CaNaSeCl in R3m by DFT (PBEsol) → B_0 28 GPa
In2Ag3Au in Amm2 by DFT (PBEsol) → isotropic aggregate V_P 3.334 km s⁻¹, polycrystalline transverse sound velocity 1.318 km s⁻¹, θ_D^el 168.7 K
CsMg4PAs2 in P4/mmm by MACE-MPA-0 (machine-learned potential) → enthalpy of formation -0.63 eV/atom
CoFeB in Ima2 by WC → net spin moment 1.01 μ_B/atom
Ga3Ca4LiN6 in Im-3m by DFT (r2SCAN) → directional harmonic mean hole mass ⟨1/m_h*⟩⁻¹ 0.767 m₀
LiSr2AsO in P4/mmm by SevenNet-l3i5+D3(BJ) (machine-learned potential) → enthalpy of formation -1.74 eV/atom
Zn2GeO4 in I-42m by DFT (r2SCAN) → volume 13.1 Å³/atom [experiment: Zn2GeO4 (R-3): volume = 13.41 Å³/atom (diffraction)]
Zn3CdS3Te in P3m1, under uniaxial strain of +1.5% in the [1-100] direction by hybrid DFT (HSE06) → cell length a 4.084 angstrom, lattice parameter c 13.24 angstrom, density ρ 4.670 g cm⁻³, mean nearest-neighbour distance 2.418 angstrom, shortest center-to-vertex distance in the S coordination polyhedron 2.333 angstrom, maximum first-shell S–neighbour separation r_max 2.549 angstrom